First-principles data

r²SCAN run on Sc6Mg2O [Fm-3m], -3% biaxial strain in the (110) plane finished: density of states within about 0.2 eV of the Fermi level = 0.921 states/eV per atom, energy relative to the unstrained cell = 18.48 meV/atom, mean in-plane stress, positive in tension = -4.948 GPa
LDA run on Mg2CdTi [P4/mmm] finished: formation energy = 0.02 eV per atom
OFR2 run on GaCo3 [Pm-3m] finished: volume = 11.1 Å³ per atom
HLE16 run on In4Al3Sb7 [R3m], R3m order with 29% unlike pairs (remark: doubtful: the gap is so narrow that the bands may be inverted) finished: hole mass (harmonic mean over directions) = 0.065 m_e
r²SCAN run on BaMnO3 [P-3m1] (remark: not the ground state) finished: hole mass (harmonic mean over directions) = 1.654 m_e, largest spin moment on one atom = 2.688 μB; vs measured: BaMnO3 (hexagonal, P63/mmc): ordered moment 3 μB (for Mn, 1.8 K)
HSE06+D3(BJ) run on C7H5Br2NO2 [P-1], +3% uniaxial strain along [001] finished: volume = 12.3 Å³ per atom; vs measured: unstrained C7H5Br2NO2 (P-1): volume 12.35 Å³/atom (293 K, diffraction)
SCAN run on SnCdMg4S6 [P2/m], on the lattice of Mg4CdZnS6 finished: hole mass (harmonic mean over directions) = 0.534 m_e
r²SCAN run on Ni7Ta2 [C2/m] finished: reflectance at 589 nm = 59.78 %, refractive index at 589 nm = 3.251, extinction coefficient at 589 nm = 3.776, refractive index at 193 nm = 1.052, extinction coefficient at 193 nm = 2.294
LAK run on Al2GaIn3As6 [C222] (remark: doubtful: it includes the strain energy of another functional's geometry) finished: formation energy = -0.47 eV per atom
TASK run on AuS2Cl [C2221], -1% uniaxial strain along [100] finished: hole mass (harmonic mean over directions) = 1.491 m_e
PBEsol run on WCo4Ga3 [P4/mmm] finished: density of states within about 0.2 eV of the Fermi level = 0.611 states/eV per atom, shear modulus (Hill average) = 94.01 GPa, Young's modulus (Hill average) = 247.7 GPa, elastic constant C11 = 365.8 GPa, elastic constant C13 = 201.8 GPa, elastic constant C44 = 148.3 GPa
r²SCAN run on Bi5GeS4 [I4/m] finished: density = 7.773 g/cm³, mean distance to the nearest neighbour = 2.740 Å, lattice constant a = 9.603 Å, lattice constant c = 5.772 Å, mean distance from the Bi site to its 6 nearest neighbours = 3.006 Å
HSE06+D3(BJ) run on W3NbSe6Te2 [P-6m2], -0.8% uniaxial strain along [1-100] finished: density of states within about 0.4 eV of the Fermi level = 0.199 states/eV per atom
SevenNet-l3i5+D3(BJ) (machine-learned potential) run on C14H20AgF12N2O2 [P2/c] finished: bulk modulus = 7 GPa
HLE17 run on B3N2As [R32], -2.25% biaxial strain in the (0001) plane finished: calculated smallest direct gap = 1.929 eV
PBEsol run on Rh3Cr [Pm-3m], +3.6% uniaxial strain along [111], other dimensions held finished: magnetic moment = 0.30 μB per atom
rev-vdW-DF2 run on TaV2S3Se3 [Cm] finished: calculated band gap = 0.00 eV
r²SCAN+D3(BJ) run on C7H9NO2S [P1] finished: longest distance from C to its first shell of neighbours = 1.496 Å
PET-OMat-S (machine-learned potential) run on Ir4FeSi2 [R-3m] finished: shear modulus (Hill average) = 91.81 GPa, Young's modulus (Hill average) = 243.6 GPa, elastic constant C11 = 358.9 GPa, elastic constant C12 = 172.8 GPa, elastic constant C13 = 186.2 GPa, elastic constant C33 = 302.4 GPa
BEEF-vdW run on θ-alumina, +3.6% uniaxial strain along [100], other dimensions held finished: electron effective mass = 0.37 electron masses
r²SCAN run on ordered In0.75Al0.25Sb [Amm2] finished: volume = 33.7 Å³ per atom
r²SCAN run on CuTcF6 [R-3] finished: lattice constant a = 4.917 Å, lattice constant c = 13.91 Å, density = 4.712 g/cm³, mean distance to the nearest neighbour = 1.930 Å, shortest distance from F to its first shell of neighbours = 1.913 Å, longest distance from F to its first shell of neighbours = 2.043 Å
r²SCAN+rVV10 run on AlTi2C MAX phase, +4.5% biaxial strain in the (10-10) plane finished: density of states within about 0.2 eV of the Fermi level = 0.344 states/eV per atom
r²SCAN run on Nb3W2C5 [R-3m] finished: density = 10.76 g/cm³, mean distance to the nearest neighbour = 2.200 Å, lattice constant a = 3.135 Å, lattice constant c = 38.44 Å, mean distance from the Nb site to its 6 nearest neighbours = 2.236 Å
rev-vdW-DF2 run on Hf3Ti2Se9Te [P3m1], -1.5% uniaxial strain along [11-20] finished: volume = 23.9 Å³ per atom
r²SCAN run on Ag2CaGe2 [I4/mmm], +1.5% biaxial strain in the (001) plane finished: lattice constant a = 4.384 Å, lattice constant c = 10.78 Å, density = 6.432 g/cm³, mean distance to the nearest neighbour = 2.686 Å, shortest distance from Ca to its first shell of neighbours = 3.324 Å, longest distance from Ca to its first shell of neighbours = 3.473 Å; vs measured: unstrained Ag2CaGe2 (ThCr2Si2 type, I4/mmm): a = 4.33, c = 10.93 Å
r²SCAN run on In5CoHf [P4/mmm] finished: bulk modulus = 92 GPa
rev-vdW-DF2 run on TaTi3Se6Te2 [P-6m2] finished: volume = 23.1 Å³ per atom
r²SCAN run on HfCoGe [Pnma] finished: longest distance from Hf to its first shell of neighbours = 3.464 Å
PBEsol+DMFT run on Zn3CoMg2 [R-3m] finished: largest lasting moment of a d shell in the paramagnet = 0.227 μB, largest instantaneous moment of a d shell = 1.333 μB, mass enhancement of the quasiparticles = 1.360
PBEsol run on Sn4GeSi7 [P3m1] finished: volume = 24.5 Å³ per atom
MS0 run on GaAlNAs [Pmm2], Pmm2 order with 22% unlike pairs finished: formation energy = -0.39 eV per atom